DFT results

DFT-HSE06 predicts that Mn2Ti3Sn(PO4)6 in R3, #146 has a theoretical band gap of 1.61 eV.
HSE06 without dispersion (on r²SCAN+rVV10's structures) gives S in Pnnm, #58 (scheme: MBD, parts: molecules) a lattice energy in HSE06 without a dispersion term of -21.2 kJ/mol.
isotropic Eliashberg theory in r²SCAN predicts that V2AlC MAX phase in P6_3/mmc, #194 has a superconducting temperature by isotropic Eliashberg theory in r2SCAN of 0.2 K.
AFQMC on cohesion (with the RPA's size correction) predicts that ordered MgSiAs0.5P1.5 in C2, #5 has a cohesive energy by AFQMC of 3.759 eV per atom and a share of the cohesive energy that comes from correlation of 43 %.
the RPA on formation and cohesion (on r²SCAN's orbitals) gives güggenite (Cu2MgO3) a cohesive energy by the RPA of 4.06 eV per atom and a formation energy by the RPA of -1.52 eV per atom.
DFT-r2SCAN gives the (101) surface of MoGe2 in Pnma a work function of 4.55 eV.
DFT-r2SCAN predicts that Eu2MgH6 in P-3m1, #164 has a formation energy of -0.55 eV per atom.
DFT-r2SCAN gives CsMgH3 in R-3m a mean energy to give off all its H2 of 1.12 eV per molecule and a mass that it can give off as H2 of 1.89 %.
r²SCAN+rVV10 predicts that Cu2CdGeTeSe3 in Cm, #8 has a volume of 24.0 Å³ per atom.
r²SCAN+rVV10 gives the (111) surface plane of P2O3F4 in Cmcm, #63 a surface energy of 0.11 J/m².
r²SCAN+rVV10 predicts that the (10-12) surface plane of NaAgCdS2 in P3m1, #156 (remark: may be polar) has a surface energy of 0.53 J/m².
DFT-r2SCAN predicts that DyPdSb in P6_3mc, #186 has a formation energy of -1.20 eV per atom.
As measured, InP (F-43m) has a band gap of 1.34 eV (cubic, 293 K). G0W0@HSE06 predicts that zinc-blende InP in F-43m, #216 has a least direct gap by G0W0 from HSE06 of 1.52 eV and an excess of the least direct gap over the band gap by G0W0 from HSE06 of 0.00 eV.
DFT-r2SCAN predicts that ScIn7 in P4/mmm, #123 has a net magnetic moment of 0.00 μB per atom.
Experiment gives BiInS3 (Pnma) a band gap of 1.3 eV (film, 500 nm, optical absorption). DFT-HSE06 gives BiInS3 in P21/m a theoretical least direct gap of 2.15 eV and a theoretical band gap with spin-orbit coupling of 1.39 eV.
r²SCAN+U predicts that Pb2MnReO6 in I4mm, #107 has a shear modulus of 33 GPa and a Young's modulus of 87 GPa.
DFT-r2SCAN predicts that the (10-11) surface plane of BaMg2P2 in P-3m1, #164 has a surface energy of 0.52 J/m².
derived from DFT (r²SCAN) predicts that Au4Sb2O5 in Pnna, #52 has a band gap of the r2SCAN run from which G0W0 starts of 1.57 eV.
DFT-r2SCAN gives YCuSn2 in Cmcm, #63 a density of 7.11 g/cm³, an energy above competing phases of 116 meV/atom, a cohesive energy of 4.03 eV/atom and a states at Fermi level of 0.31 per eV per atom.
r²SCAN+U predicts that Ca2MnF6 in P4_2/mnm, #136 (remark: the magnetic order is undecided) has a net magnetic moment of 0.56 μB per atom.
r²SCANh predicts that α-MnMoO4 has a theoretical band gap of 3.10 eV.
DFT-r2SCAN gives the (101) surface plane of RhGe in Pnma, #62 a surface energy of 1.56 J/m².
DFT-r2SCAN predicts that Ti7Sn3H2 in Cmmm, #65 has a shear modulus of 49 GPa and a Young's modulus of 128 GPa.
DFT-r2SCAN predicts that the (101) surface plane of Mn2Al13 in P-1, #2 has a work function of 4.20 eV.
r²SCAN+U predicts that LiVF3 in R3c, #161 has a bulk modulus of 73 GPa.
DFT-HSE06 gives B6O in Cmcm a theoretical band gap of 2.77 eV.
r²SCAN+rVV10 gives Rb2PbSe2 in P2_1/c, #14 a formation energy of -1.04 eV per atom.
DFT-r2SCAN predicts that the (10-11) surface of ThCo2H6 in P6/mmm has a surface energy of 1.12 J/m².
r²SCAN+U gives alpha-Co2P2O7 in P21/c a density of 3.98 g/cm³ and an energy above competing phases of -14 meV/atom.
DFT-r2SCAN predicts that the (111) surface of Fe3Si in Fm-3m has a surface energy of 2.38 J/m².
DFT-r2SCAN gives Rb3AuGe4 in Pmmn, #59 a formation energy of -0.32 eV per atom.
In the lab, Ba3P14 (P21/c) shows a volume of 24.94 Å³/atom (diffraction). r²SCAN+rVV10 gives Ba3P14 in P21/c a volume of 25.0 Å³ per atom.